Simulation summary

AK13 run on CsAgHfF6 (P312) finished: theoretical E_gap = 5.60 eV
HSE06 run on AgPN2 (I-42d, #122), at 16 GPa finished: theoretical E_gap = 3.71 eV
revTPSS run on CaAl2S4 (I422) finished: theoretical E_gap = 3.63 eV [lab value: CaAl2S4 (Fddd): band gap = 4.63 eV (single crystal, 300 K, optical energy gap)]
HSE12+SOC run on Nb5V (Cmmm, #65) (remark: doubtful: it relaxed to a cell whose proportions differ from the given one's by over 8%) finished: theoretical E_gap = 0.00 eV
GW (G0W0@PBE) run on InSb2O4Br (P4/mmm, #123) finished: theoretical E_gap = 1.91 eV
HSE06 run on beta-ZnMoO4 finished: theoretical E_gap = 3.74 eV [lab value: band gap = 3.22 eV (wolframite)]
HSE06+D3(BJ) run on SbO2F (Cc, #9) finished: theoretical E_gap = 3.46 eV
r²SCAN0 run on HgHfCl6 (R-3, #148) finished: theoretical E_gap = 4.46 eV
HSE06 run on MgHg2Zn3S6 (Cm, #8) finished: theoretical E_gap = 2.14 eV
MS1 run on Pb2ZrTiO6 (Cm), -3% biaxial strain in the (010) plane finished: theoretical E_gap = 2.65 eV
HISS run on ZrSc2Pt3Pd3In3 (Imm2, #44), biaxial ε∥ = +1%, (100) plane finished: theoretical E_gap = 0.00 eV
HSE06 run on LiSi2P3 (Imm2) finished: theoretical E_gap = 0.77 eV
HSE06 run on AlSb (F-43m) finished: theoretical E_gap = 1.82 eV [lab value: band gap = 1.58 eV (zincblende, 300 K)]
OFR2 run on In2GaAl2As5 (I-4m2, #119) finished: theoretical E_gap = 0.77 eV
r²SCAN+SOC run on RbK2WS4 (I-42m, #121) finished: theoretical E_gap = 0.00 eV
HSE06 run on In2AlGaN3As (Cm, #8) finished: theoretical E_gap = 0.00 eV
HISS run on NbFe4Au (F-43m, #216) finished: theoretical E_gap = 0.00 eV
HISS run on YIr2Zn (R3m, #160), at the lattice parameters of YCo2Zn (remark: doubtful: it relaxed to a cell whose proportions differ from the given one's by over 8%) finished: theoretical E_gap = 0.00 eV
HSE06 run on CdPbAs2 (I-42d), on the lattice of CdSnAs2 finished: theoretical E_gap = 0.00 eV
M06-SX run on MgGeN2 (I-42d) finished: theoretical E_gap = 4.42 eV [lab value: MgGeN2 (Pna21): band gap = 4.28 eV (film, optical transmittance)]
r2SCAN run on Na2HfO3 (C2/c) finished: theoretical E_gap = 4.13 eV
HSE06 run on CaAuZn2Si (I4mm, #107), uniaxial strain ∥ [100]: -1.2% finished: theoretical E_gap = 0.00 eV
r²SCAN+rVV10+SOC run on In4AlAs2P3 (Imm2, #44) finished: theoretical E_gap = 0.91 eV
BEEF-vdW run on BaCaIrAgN (Imma, #74), +1% biaxial (001) strain at constant perpendicular cell length finished: theoretical E_gap = 0.00 eV
optB86b-vdW run on Al3AsSb2 (I-4m2, #119) finished: theoretical E_gap = 0.92 eV
HISS run on CaSn2 (P-3m1, #164), uniaxial strain ∥ [11-20]: +4.5% finished: theoretical E_gap = 0.00 eV
HSE06 run on RuGe2 (Pnnm, #58), at the lattice parameters of PtGe2 finished: theoretical E_gap = 0.28 eV
HSE06 run on CrAu4 (I4/m, #87) (remark: not the ground state) finished: theoretical E_gap = 0.00 eV
HSE06+D3 run on SiH3Br (Pmn2_1, #31) finished: theoretical E_gap = 5.76 eV
HISS run on wurtzite BP, uniaxial strain ∥ [0001]: -3.6% finished: theoretical E_gap = 1.96 eV [lab value: unstrained BP (F-43m): band gap = 2.0 eV (300 K)]
GW (G0W0@HSE06) run on beta-GaSe (P6_3/mmc, #194), at 2 GPa finished: theoretical E_gap = 2.04 eV [lab value: GaSe (P63/mmc) at ambient pressure: band gap = 2.01 eV (295 K, photoluminescence peak)]
PBEsol+U run on NdTeF (Cmme) finished: theoretical E_gap = 0.28 eV